Simulation summary

Within PBEsol, zinc blende ZnO with In on 4.17% of the cation sites and compensating vacancies on 2.08% of the cation sites (stress-free, one quasi-random Zn45In2O48 cell) (remark: not checked against measurements) is found to have a lattice constant a of 4.566 Å.
Within r²SCAN, zinc blende GaN doped with 41.7% Sc on the cation sites (0 GPa, Ga28Sc20N48 quasirandom supercell, single configuration) is found to have a lattice constant a of 4.656 Å.
Within r²SCAN, Ni2CuSn (space group Fm-3m, no. 225) (remark: the lattice has imaginary phonons at 295 K in one or more functionals) is found to have a lattice constant a of 5.915 Å. As measured, it has a = 5.934 Å (D0_3).
Within PBEsol, FeB-type titanium monosilicide is found to have a lattice constant a of 6.4564 Å, a lattice constant b of 3.6188 Å and a lattice constant c of 4.9647 Å. Experimentally, TiSi (Pnma) has a = 6.55, b = 3.64, c = 4.99 Å (published cell of synthetic TiSi, on the paper's own axes).
wurtzite-structure AlN containing 16.7 at.% zinc and 8.33 at.% tantalum relative to total cations (0 GPa, Al36Zn8Ta4N48 quasirandom supercell, single configuration) was studied in HSE06 (remark: not checked against measurements), where its lattice constant a equals 3.165 Å and its lattice constant c equals 5.040 Å.
Hf-doped wurtzite Al0.75Sc0.25N with Hf on 18.8% of cation sites and charge-compensating vacancies on 6.25% of cation sites (0 GPa, Al24Sc12Hf9N48 quasirandom supercell, single configuration) was studied in r²SCAN (remark: not checked against measurements), where its lattice constant a equals 3.426 Å and its lattice constant c equals 4.646 Å.
Within LDA, cubic rocksalt (B1) GaN with zinc and tantalum substituting 16.7% and 8.33% of the cations, respectively (0 GPa, Ga36Zn8Ta4N48 quasirandom supercell, single configuration) (remark: not checked against measurements) is found to have a lattice constant a of 4.229 Å.
Si-doped wurtzite AlN with Si on 6.25% of cation sites and charge-compensating vacancies on 2.08% of cation sites ((0001) film, εxx = εyy = +2%, single SQS cell (Al44Si3N48)) was studied in r2SCAN+rVV10 (remark: not checked against measurements), where its lattice constant a equals 3.157 Å and its lattice constant c equals 4.907 Å.